DFT results

cubic perovskite RbMgF3 [Pm-3m, #221], rubidium-site strontium (SrRb), 25% Sr doping by DFT-r2SCAN (remark: doubtful) -> net spin magnetisation per cell 0.340 Bohr magnetons, maximum atom-resolved spin moment 0.010 Bohr magnetons
tetragonal Sc2PCl3 [P4/mmm, #123] by DFT-PBEsol -> near-Fermi-level density of states (DOS, window half-width ≈ 0.4 eV) 0.283 states/eV per atom
orthorhombic In2AlP2Sb [Imm2, #44], (010) slab, d_slab = 6.3 Å by DFT-PBE (remark: doubtful: it includes the strain energy of another functional's geometry) -> specific surface energy 0.6 J/m2
Ge4O2SeTe [Pm] by optB86b-vdW -> near-Fermi-level density of states (DOS, window half-width ≈ 0.4 eV) 0.054 states/eV per atom
SnGeSeTe [R3m], (11-20) surface, 4.2 Å film by HSE06@PBE -> E_vac − E_CBM 3.7 eV
rutile GeO2, (110) slab, d_slab = 15.7 Å by HSE06@PBE -> IP 9.2 eV
MgSn2O5 [Cmcm], (001) surface, 5.1 Å film by DFT-PBEsol -> IP 5.9 eV
monoclinic GeBiSbTe4 [C2/m, #12] by rev-vdW-DF2 -> harmonic average of the effective mass of holes over crystal directions 0.078 m₀
rock-salt ScSb by DFT-PBEsol (remark: doubtful: it includes the strain energy of another functional's geometry) -> E_form -1.0 eV atom⁻¹; vs observed: formation enthalpy -224 kJ/mol (298 K, direct synthesis calorimetry)
tetragonal VFe2Co [P4/mmm, #123], (110) slab, d_slab = 8.1 Å by DFT-r2SCAN (remark: doubtful) -> magnetic moment per atom 1.2 μB per atom
orthorhombic SnGe5 [Imm2, #44], germanium-site arsenic (AsGe) (next to 2 Ge and 2 Sn), biaxially strained by +1.6% in the (100) plane ({110} in cubic notation), 4% replaced by arsenic by DFT-PBE -> near-Fermi-level density of states (DOS, window half-width ≈ 0.4 eV) 0.130 states/eV per atom
face-centered cubic Cu, neutral vacancy (VCu), 27-site supercell by PBE+D3(BJ) -> near-Fermi-level density of states (DOS, window half-width ≈ 0.4 eV) 0.285 states/eV per atom
WMoSe2Te2 [Pm] by GLLB-SC (remark: doubtful) -> electron band mass 0.56 m₀
orthorhombic TiAl2N3 [Pmmn, #59], (010) slab, d_slab = 6.1 Å by PET-OMAD-S (machine-learned potential) -> specific surface energy 1.5 J/m2
In4GaPAs4 [I-4m2], (100) surface, 4.2 Å film by AM05 -> E_vac − E_CBM 3.6 eV
TaW2MoS8 [Pmm2], P substituting for S (next to 2 Ta and 1 W), 1 in 16 by PBE+D3(BJ) -> near-Fermi-level density of states (DOS, window half-width ≈ 0.4 eV) 0.278 states/eV per atom
hexagonal GaAs [P6_3/mmc, #194], (11-20) slab, d_slab = 7.5 Å by rSCAN (remark: doubtful) -> work function 5.6 eV; vs observed: GaAs (F-43m): work function 4.7 eV (p-type)
spinel MgIn2O4 [Fd-3m, #227], neutral indium-site vacancy (VIn), 28 atoms per supercell, pure elements as reference by PBE+D3(BJ) (remark: doubtful: it includes the strain energy of another functional's geometry) -> ΔE_f 8.3 eV
ordered PtSe1.5Te0.5, 2D slab by DFT-PBE (remark: doubtful) -> E_vac − E_CBM 4.8 eV
rhombohedral Zr3NbC4 [R-3m, #166] by DFT-PBE -> near-Fermi-level density of states (DOS, window half-width ≈ 0.2 eV) 0.272 states/eV per atom
monoclinic NiAl [C2/m, #12], (100) slab, d_slab = 16.0 Å by DFT-r2SCAN -> specific surface energy 2.1 J/m2
TiTaC, thin film exposing the (11-20) face, roughly 9 Å in thickness, outermost Ta sites occupied by V by DFT-r2SCAN -> calculated energy gap 0.0 eV
trigonal Ti3AlN4 [P3m1, #156] by rev-vdW-DF2 -> calculated energy gap 0.0 eV
triclinic GaAl5As4Sb2 [P1, #1], neutral antimony-site vacancy (VSb) (next to 3 Al and 1 Ga), 24 atoms per supercell, pure elements as reference by PET-OMAD-S (machine-learned potential) -> ΔE_f 2.9 eV
trigonal Hf3Nb3Al2C4 [P-3m1, #164], carbon-site silicon (SiC) (next to 6 Nb), 1-in-12 replacement by DFT-PBE -> energy of substitution 2.4 eV
monoclinic MgZnCdO3 [Cm, #8] by DFT-r2SCAN -> electron band mass 0.23 m₀
trigonal ordered ZnS0.5Se0.5 [P3m1, #156], neutral zinc-site vacancy (VZn) (site 4 of 6), 48 atoms per supercell, pure elements as reference by DFT (LDA) (remark: doubtful: it includes the strain energy of another functional's geometry) -> ΔE_f 3.7 eV
orthorhombic Cs4Ag3AuO4 [Fmm2, #42] by DFT-PBE (remark: doubtful) -> harmonic average of the effective mass of holes over crystal directions 2.784 m₀
zinc-blende ZnSe [F-43m], (110) surface, 5.9 Å film by DFT (LDA) -> ⟨d_NN⟩ 2.363 angstrom, geometric slab thickness excluding atomic radii 4.236 angstrom, minimum interatomic distance 2.346 angstrom
Mg3MnTe4 [P-4m2], neutral Mn vacancy, 32-atom cell by DFT-PBE -> net spin magnetisation per cell 2.994 Bohr magnetons, maximum atom-resolved spin moment 4.156 Bohr magnetons
monoclinic Bi2GaSbTe6 [Cm, #8] by PBE+D3(BJ) -> atomic volume 33 Å3/atom
tetragonal TiTaO4 [I-4m2, #119] by MACE-MPA-0 (machine-learned potential) -> arithmetic mean of the Voigt and Reuss shear moduli 20.26 GPa, polycrystalline Young's modulus (Hill) 57.63 GPa, elastic tensor component C11 208.9 GPa, elastic tensor component C12 204.6 GPa, elastic tensor component C13 87.11 GPa, elastic tensor component C33 108.7 GPa